According to GGA-PBE, Co3Fe in Cmmm (uniaxial [001] strain of +2.25%) has a density of states within about 0.2 eV of the Fermi energy of 1.024 states/eV per atom, a mean magnitude of the group velocity on the Fermi surface of 3.050 10⁵ m/s, a spin polarization around the Fermi energy of -69.12 % and a maximum site-projected spin moment of 2.523 μB.

At the AM05 level, calcium hydride in Fm-3m (at a pressure of 3 GPa) shows a cell volume per atom of 12 Å3/atom. When CaH2 (Pnma) at ambient pressure is measured, the volume is 12.25 Å³/atom (150 K, diffraction).